Formula & Space group & Case & measured & Theory & Result \\
\hline
SrGdCu$_{10}$ & P6/mmm & - & - & r2SCAN & D(E) averaged from about 0.4 eV below to about 0.4 eV above E$_F$ 0.449 states/eV per atom; degree of spin polarisation around E$_F$ 3.71 %; largest on-site spin moment 6.848 Bohr magnetons \\
Nb3VO8 & Cmmm & - & - & rSCAN & D(E) averaged from about 0.4 eV below to about 0.4 eV above E$_F$ 0.295 states/eV per atom; degree of spin polarisation around E$_F$ 59.68 %; largest on-site spin moment 2.118 Bohr magnetons \\
NiIn2S4 & Fd-3m & - & - & r2SCAN & D(E) averaged from about 0.4 eV below to about 0.4 eV above E$_F$ 0.395 states/eV per atom; degree of spin polarisation around E$_F$ -88.45 %; largest on-site spin moment 1.312 Bohr magnetons \\
Zr3Ti4N7 & C2/m & +1.6% uniaxial strain along [001], other dimensions held & - & r2SCAN+SOC & D(E) averaged from about 0.4 eV below to about 0.4 eV above E$_F$ 0.403 states/eV per atom \\
Pd4GeSi & Pmn21 & on the lattice of Ni4GeSi & - & LAK & D(E) averaged from about 0.4 eV below to about 0.4 eV above E$_F$ 0.230 states/eV per atom \\
Ta$_2$N$_2$PI & Pc & - & - & rev-vdW-DF2 & D(E) averaged from about 0.4 eV below to about 0.4 eV above E$_F$ 0.394 states/eV per atom \\
HfRe$_2$ & P6$_3$/mmc & +1.5% biaxial strain in the (0001) plane & - & r2SCAN & D(E) averaged from about 0.4 eV below to about 0.4 eV above E$_F$ 0.801 states/eV per atom; strain energy per atom 10.41 meV per atom; average of the two in-plane principal stresses (tension taken as positive) 6.397 GPa \\
TaNb5N6 & Cm & +3% biaxial strain in the (001) plane, other dimensions held & - & PBEsol & D(E) averaged from about 0.4 eV below to about 0.4 eV above E$_F$ 0.225 states/eV per atom \\
NbVN2 & P-6 & - & - & PBEsol & D(E) averaged from about 0.4 eV below to about 0.4 eV above E$_F$ 0.176 states/eV per atom \\
L10 FePd & - & spins ferromagnetic & FePd (P4/mmm): ordered moment 3.01 μB (for Fe, extrapolated from room temperature to 0 K, by neutron diffraction) & PBEsol & D(E) averaged from about 0.4 eV below to about 0.4 eV above E$_F$ 0.734 states/eV per atom; degree of spin polarisation around E$_F$ -57.72 %; largest on-site spin moment 2.857 Bohr magnetons \\
cobalt pentlandite (Co$_9$S$_8$) & - & +1.5% biaxial strain in the (001) plane & - & PBE & D(E) averaged from about 0.4 eV below to about 0.4 eV above E$_F$ 0.484 states/eV per atom; strain energy per atom 4.294 meV per atom; average of the two in-plane principal stresses (tension taken as positive) 3.354 GPa \\
W$_3$MoS$_4$Te$_4$ & Pm & - & - & r2SCAN & D(E) averaged from about 0.4 eV below to about 0.4 eV above E$_F$ 0.245 states/eV per atom \\